First-principles data

hcp Pd in P63/mmc by vdW-DF-cx -> DOS within ~0.2 eV of EF 2.403 states/eV per atom
ZrVRu₂ in Fm3̄m by PBEsol+SOC -> DOS within ~0.2 eV of EF 1.286 states/eV per atom, mean Fermi speed 2.238 10⁵ m/s
TaCu in Cmmm, on the lattice of TaAl by WC -> DOS within ~0.2 eV of EF 0.896 states/eV per atom, mean Fermi speed 5.096 10⁵ m/s, polarization-averaged intraband plasma energy 6.647 eV, direction-averaged ρλ 6.546 10⁻¹⁶ Ω m²
Ag2CoAl3 in P4/mmm by MS0 -> DOS within ~0.2 eV of EF 0.156 states/eV per atom, spin polarisation in the vicinity of the Fermi level 18.90 %, maximum local spin moment 1.061 μ_B
Ir2CuAl in Fm-3m by GGA-PBEsol -> DOS within ~0.2 eV of EF 0.962 states/eV per atom, mean Fermi speed 3.763 10⁵ m/s, shear modulus (VRH average) 109.5 GPa, VRH-averaged elastic modulus E 287.4 GPa, stiffness matrix element C11 338.9 GPa, stiffness matrix element C12 213.2 GPa
Ti₂GeC in R3m by r²SCAN-L -> DOS within ~0.2 eV of EF 0.474 states/eV per atom, mean Fermi speed 4.279 10⁵ m/s
MnGa in P2₁3 by HSEsol -> DOS within ~0.2 eV of EF 0.656 states/eV per atom, spin polarisation in the vicinity of the Fermi level -44.21 %, maximum local spin moment 3.990 μ_B
TiNi₅ in Cmmm, -3% uniaxial strain along [001], other dimensions held by SOGGA -> DOS within ~0.2 eV of EF 1.000 states/eV per atom, strain energy per atom 10.24 meV per atom, uniaxial stress (tension positive) -9.806 GPa
NbCo2Cu in Fm-3m, +1.5% biaxial strain in the (001) plane by GGA-PBEsol -> DOS within ~0.2 eV of EF 0.381 states/eV per atom, mean Fermi speed 3.510 10⁵ m/s, strain energy per atom 1.877 meV per atom, mean in-plane stress (negative in compression) 2.047 GPa
PtAl₄Ge in P4/mmm by GGA-PBEsol -> DOS within ~0.2 eV of EF 0.236 states/eV per atom, polarization-averaged intraband plasma energy 4.459 eV, bare in-plane plasma frequency ωp,ab 4.574 eV, intraband plasma frequency ωp (E ∥ c) 4.221 eV, direction-averaged ρλ 20.91 10⁻¹⁶ Ω m², ρλ perpendicular to the c-axis 19.93 10⁻¹⁶ Ω m²
Sr₂IrZn in Amm2 by r²SCAN -> DOS within ~0.2 eV of EF 0.441 states/eV per atom, mean Fermi speed 4.629 10⁵ m/s, polarization-averaged intraband plasma energy 3.413 eV, direction-averaged ρλ 23.73 10⁻¹⁶ Ω m²
W₆MoSn in Pm3̄, on the lattice of Nb6MoSn by GGA-PBEsol (remark: doubtful) -> DOS within ~0.2 eV of EF 0.641 states/eV per atom
ZrNbMo₄ in P3̄m1 by GGA-PBEsol -> DOS within ~0.2 eV of EF 0.647 states/eV per atom, shear modulus (VRH average) 75.96 GPa, VRH-averaged elastic modulus E 204.4 GPa, stiffness matrix element C11 324.3 GPa, stiffness matrix element C12 160.9 GPa, stiffness matrix element C13 188.6 GPa
Nb₄Ru₃Mo₂ in P3̄m1 by HSE (remark: doubtful: the average over energy may be far from the value at the Fermi level itself, and can even change the other way) -> DOS within ~0.2 eV of EF 0.622 states/eV per atom
W₂CoIr₃ in R3̄m, on the lattice of Nb2CoIr3 by r²SCAN -> DOS within ~0.2 eV of EF 0.981 states/eV per atom, spin polarisation in the vicinity of the Fermi level -36.17 %, maximum local spin moment 1.855 μ_B
ZrCrN in P4/nmm by GGA-PBEsol -> DOS within ~0.2 eV of EF 0.576 states/eV per atom
Al4N3As in Pmm2 by GGA-PBEsol -> DOS within ~0.2 eV of EF 0.103 states/eV per atom
ScLiZnAl in F4̄3m by GGA-PBEsol -> DOS within ~0.2 eV of EF 0.381 states/eV per atom, mean Fermi speed 5.740 10⁵ m/s, shear modulus (VRH average) 49.72 GPa, VRH-averaged elastic modulus E 121.8 GPa, stiffness matrix element C11 116.0 GPa, stiffness matrix element C12 52.83 GPa
Ca₃MgO in Pm3̄m, on the lattice of Ba3MgO by r²SCAN -> DOS within ~0.2 eV of EF 0.516 states/eV per atom
In₄NAs₂Bi in R3m, on the lattice of In4NAs2Sb by HSE -> DOS within ~0.2 eV of EF 0.111 states/eV per atom
SrPdCu₄ in P6̄m2 by GGA-PBEsol -> DOS within ~0.2 eV of EF 0.285 states/eV per atom, shear modulus (VRH average) 44.60 GPa, VRH-averaged elastic modulus E 117.2 GPa, stiffness matrix element C11 148.3 GPa, stiffness matrix element C12 70.50 GPa, stiffness matrix element C13 78.08 GPa
TiAuSi₂ in P4/mmm, on the lattice of TiAuAl2 by WC -> DOS within ~0.2 eV of EF 0.589 states/eV per atom, mean Fermi speed 4.383 10⁵ m/s
Hf4Si3Ge in Pmm2 by optB88-vdW -> DOS within ~0.2 eV of EF 0.345 states/eV per atom
TiAs in P6̄m2, -3% biaxial strain in the (0001) plane, other dimensions held by r²SCAN -> DOS within ~0.2 eV of EF 0.314 states/eV per atom, mean Fermi speed 3.981 10⁵ m/s, spin polarisation in the vicinity of the Fermi level 9.73 %, maximum local spin moment 0.644 μ_B, strain energy per atom 24.90 meV per atom, mean in-plane stress (negative in compression) -8.090 GPa
Mn6N in P-31m, +1.6% biaxial strain in the (0001) plane by TM -> DOS within ~0.2 eV of EF 1.110 states/eV per atom, strain energy per atom 7.250 meV per atom, mean in-plane stress (negative in compression) 7.992 GPa
LaNiAs in P6₃/mmc by PBEsol+SOC -> DOS within ~0.2 eV of EF 0.439 states/eV per atom
RuPtAgAl₃ in Amm2, on the lattice of RuPtCuAl3 by r²SCAN -> DOS within ~0.2 eV of EF 0.427 states/eV per atom, polarization-averaged intraband plasma energy 4.495 eV, direction-averaged ρλ 12.67 10⁻¹⁶ Ω m²
gamma′-Ni3Al in Pm-3m, +3.6% biaxial strain in the (110) plane, other dimensions held by r²SCAN -> DOS within ~0.2 eV of EF 0.592 states/eV per atom, mean Fermi speed 2.980 10⁵ m/s, spin polarisation in the vicinity of the Fermi level -61.79 %, maximum local spin moment 0.372 μ_B, strain energy per atom 39.23 meV per atom, mean in-plane stress (negative in compression) 14.52 GPa [expt.: unstrained Ni3Al (cubic Cu3Au type (L1_2), Pm-3m): ordered moment = 0.075 μB (for Ni, magnetisation)]
IrO2 in P42/mnm, -3% uniaxial strain along [001] by GGA-PBEsol -> DOS within ~0.2 eV of EF 0.472 states/eV per atom, polarization-averaged intraband plasma energy 3.967 eV, bare in-plane plasma frequency ωp,ab 4.359 eV, intraband plasma frequency ωp (E ∥ c) 3.037 eV, direction-averaged ρλ 11.81 10⁻¹⁶ Ω m², ρλ perpendicular to the c-axis 10.21 10⁻¹⁶ Ω m²
MgZr₂C in R3̄m by LDA (VWN) -> DOS within ~0.2 eV of EF 0.427 states/eV per atom, mean Fermi speed 3.394 10⁵ m/s
TaGa₂Al in I4̄m2 by GGA-PBEsol -> DOS within ~0.2 eV of EF 0.156 states/eV per atom, mean Fermi speed 3.865 10⁵ m/s, shear modulus (VRH average) 100.8 GPa, VRH-averaged elastic modulus E 245.2 GPa, stiffness matrix element C11 261.8 GPa, stiffness matrix element C12 118.2 GPa
Pt₅Pd in P4/mmm by HSEsol -> DOS within ~0.2 eV of EF 1.340 states/eV per atom